Simulation summary

Formula	Space group	Theory	V/N [Å³/atom]	experiment
LiTlBi2O6	R3, no. 146	DFT-r2SCAN	13.9	-
CuPtSbS3	P2_12_12_1, no. 19	DFT-r2SCAN	19.7	-
Ti3Pt3Al2	P6_3/mcm, no. 193	DFT-r2SCAN	15.8	-
YMgCo	C2/m, no. 12	DFT-r2SCAN	21.8	-
CsScVI6	P312	r2SCAN+U+rVV10	45.1	-
LaRhTe	F-43m, no. 216	r2SCAN+rVV10	25.2	-
BaSnB12	Fm-3m, no. 225	DFT-r2SCAN	10.8	-
double perovskite Ba2CaReO6	Fm-3m, no. 225	DFT-r2SCAN	14.7	volume = 14.66 Å³/atom (diffraction)
MgZn3W4O16	P2, no. 3	DFT-r2SCAN	10.9	-
PdPtSn	P21/m	DFT-r2SCAN	17.5	-
TlBiSnBr6	P4_2nm, no. 102	r2SCAN+rVV10	37.7	-
Ti2WIn	P4/mmm, no. 123	DFT-r2SCAN	17.4	-
Hf5Mn4Zn	P4/mmm, no. 123	DFT-r2SCAN	17.1	-
Ce2BeS4	P2_1/m, no. 11	DFT-r2SCAN	21.6	-
Zr2VB6	P6/mmm, no. 191	DFT-r2SCAN	9.6	-
DyRh3Si2	P6/mmm	DFT-r2SCAN	15.8	volume = 15.38 Å³/atom (diffraction)
Dy3Au3Sb4	I-43d, no. 220	DFT-r2SCAN	24.1	-
FrSn2Cl5	I4/mcm, no. 140	r2SCAN+rVV10	31.0	-
La2MgZn3Al4	P-4m2, no. 115	DFT-r2SCAN	20.8	-
HfTi2AuC	P4/mmm	DFT-r2SCAN	15.5	-
YAmO4	R-3m	DFT-r2SCAN	12.6	-
Ca3Pt7Al2	R-3m, no. 166	DFT-r2SCAN	18.2	-
Zr3Ni3PdAs4	Pm, no. 6	DFT-r2SCAN	16.6	-
Na2Ca3PaTe6	C2/m	r2SCAN+rVV10	31.8	-